Simulation summary

Formula & Symmetry & System & Theory & Remark & Result & experiment \\
\hline
AlPOTe$_2$Se & No. 1 & - & PBEsol+D3(BJ) & - & conduction-band effective mass 0.81 m₀ & - \\
scandium copper aluminum germanide Sc$_3$CuAl$_3$Ge$_2$ & No. 189 & - & HSE06 & doubtful & DOS within ~0.2 eV of E$_F$ 0.389 states/eV per atom & - \\
15R-zinc(II) sulfide & No. 160 & under biaxial strain of +1.6% in the (0001) plane, other dimensions fixed & PBEsol & - & total energy per atom referenced to zero strain 5.535 meV per atom; average in-plane stress (tensile positive) 2.786 GPa & - \\
intermetallic MgLaYAl & No. 216 & - & PET-OMAD-S (machine-learned potential) & - & compression modulus 47 GPa & - \\
Cd$_2$MgS$_2$Te & No. 156 & - & TASK & - & conduction-band effective mass 0.25 m₀ & - \\
MoHfSe2Te2 & #187 & - & r2SCAN+rVV10 & - & DOS within ~0.2 eV of E$_F$ 0.306 states/eV per atom & - \\
Ta2TiCo9 & P-3m1 & +3% biaxial strain in the (0001) plane & PBEsol & - & average volume per atom 11.9 Å^3/atom & - \\
gallium aluminum nitride Ga$_2$AlN$_3$ & No. 119 & - & r2SCAN & - & calculated band gap 2.90 eV & Ga2AlN3 (alloy, P63mc): band gap = 4.09 eV (film, photoluminescence peak) \\